Simulation summary

Formula & Symmetry & System & Method & Volume [Å³/atom] & observed \\
\hline
AgZr7O16 & P1 & - & r2SCAN & 11.4 & - \\
neodymium nickel indium germanide Nd7Ni5In6Ge3 & P-6, #174 & - & r2SCAN & 22.1 & - \\
ScGe & Cmcm & - & r2SCAN & 19.1 & - \\
Zr2As3Se & P-4m2 & no spin & r2SCAN & 19.7 & - \\
paratellurite (tellurium dioxide) & - & - & r2SCAN & 15.1 & volume 14.66 Å³/atom (diffraction) \\
sodium samarium titanium oxide Na2Sm2Ti3O10 & I4/mmm, #139 & - & r2SCAN & 12.1 & - \\
radium hafnium oxide Ra4HfO6 & R-3c, #167 & - & r2SCAN & 19.8 & - \\
ZnAl(HAsO4)(AsO4)·2H2O & P21, #4 & no spin & r2SCAN+rVV10 & 10.4 & - \\
silver zinc aluminum telluride AgZn2AlTe4 & I-4, #82 & - & r2SCAN+rVV10 & 29.2 & - \\
intermetallic Ti2Cu & I4/mmm, #139 & - & r2SCAN & 15.2 & - \\
tantalum nitride Ta8N13 & Pm, #6 & no spin & r2SCAN & 12.9 & - \\
strontium nickel tantalum oxide Sr15Ni16TaO48 & P1, #1 & - & r2SCAN+U & 12.2 & - \\
potassium palladium oxide K2PdO2 & Immm, #71 & - & r2SCAN & 16.1 & - \\
Pr3NSe3 & Pnma & - & r2SCAN+rVV10 & 25.8 & - \\
MnFeSiO5 & Pnnm & - & r2SCAN+U & 12.3 & - \\
intermetallic Ti2Zn2Al & Cmmm, #65 & - & r2SCAN & 15.4 & - \\
copper cadmium aluminum sulfide CuCd2AlS4 & Cm, #8 & - & HSE06 & 23.0 & - \\
lithium zirconium antimonide LiZrSb & P4/nmm, #129 & - & r2SCAN & 24.2 & - \\
thortveitite-type scandium pyrogermanate & - & - & r2SCAN+rVV10 & 12.4 & - \\
niobium nickel germanide Nb2NiGe2 & C2/m, #12 & - & r2SCAN & 15.1 & - \\
Sr23YZr4O32 & Cmmm & - & r2SCAN0 & 17.1 & - \\
PtGe32Si31 & P-43m, #215 & - & r2SCAN & 21.3 & - \\
rock-salt YS & Fm-3m & - & r2SCAN+rVV10 & 20.9 & volume 20.65 Å³/atom (diffraction) \\
zirconium tin oxide ZrSnO4 & Cmmm, #65 & - & r2SCAN & 12.5 & - \\